Computed values

We ran HSE06 on SrZrSbAsO8 [No. 8] and found that its lattice constant a is 8.662 Å, its lattice constant b is 5.793 Å, its lattice constant c is 7.616 Å, its density is 4.376 g/cm³, its mean distance to the nearest neighbour is 1.847 Å and its β of the conventional cell is 90.78 °.
When Ta2O5 [Cmmm] is calculated with HSE06, the lattice constant a is 3.836 Å, the lattice constant b is 13.02 Å, the lattice constant c is 3.849 Å, the density is 7.634 g/cm³, the mean distance to the nearest neighbour is 1.931 Å and the shortest distance from Ta to its first shell of neighbours is 1.897 Å. When Ta2O5 (α, orthorhombic (low)) is measured, the density is 8.3 g/cm³.
We ran r²SCAN on SnGa4S7 [Pc] (-2% biaxial strain in the (001) plane) and found that its lattice constant a is 7.157 Å, its lattice constant b is 6.281 Å, its lattice constant c is 12.57 Å, its density is 3.799 g/cm³, its mean distance to the nearest neighbour is 2.284 Å and its shortest distance from Ga to its first shell of neighbours is 2.222 Å. In the lab, SnGa4S7 (Pc) shows a = 7.269, b = 6.361, c = 12.408 Å (293 K, X-ray diffraction, on the paper's own axes). In the lab, unstrained SnGa4S7 (monoclinic, Pc) shows a density of 3.757 g/cm³ (calculated from X-ray cell).
We ran r²SCAN on Pb2Cd3SeTe4 [No. 107] and found that its lattice constant a is 4.430 Å, its lattice constant c is 30.56 Å, its density is 7.426 g/cm³, its mean distance to the nearest neighbour is 2.959 Å, its shortest distance from Te to its first shell of neighbours is 2.864 Å and its longest distance from Te to its first shell of neighbours is 3.252 Å.
When V2RuIrRh8 [C2/m] is calculated with r²SCAN, the lattice constant a is 7.572 Å, the lattice constant b is 7.583 Å, the lattice constant c is 5.985 Å, the density is 12.41 g/cm³, the mean distance to the nearest neighbour is 2.636 Å and the β of the conventional cell is 108.4 °.
When MgCd2Zn2O5 [P1] (-2% biaxial strain in the (001) plane) is calculated with r²SCAN, the lattice constant a is 3.279 Å, the lattice constant b is 4.819 Å, the lattice constant c is 8.912 Å, the density is 5.722 g/cm³, the mean distance to the nearest neighbour is 2.005 Å and the shortest distance from Zn to its first shell of neighbours is 1.946 Å.
We ran PBEsol on monoclinic tungstia [No. 14] and found that its lattice constant a is 7.638 Å, its lattice constant b is 7.504 Å, its lattice constant c is 10.78 Å, its density is 7.033 g/cm³, its mean distance to the nearest neighbour is 1.797 Å and its β of the conventional cell is 134.9 °. When it is measured, a = 7.297, b = 7.528, c = 7.68 Å (monoclinic, powder, P21/n setting, XRD Rietveld refinement, on the paper's own axes) and the density is 7.16 g/cm³.
We ran r²SCAN on TaW5Mo [No. 42] (under biaxial strain of -1.5% in the (001) plane) and found that its lattice constant a is 3.131 Å, its lattice constant b is 4.443 Å, its lattice constant c is 31.87 Å, its density is 17.92 g/cm³, its mean distance to the nearest neighbour is 2.718 Å and its shortest distance from Ta to its first shell of neighbours is 2.718 Å.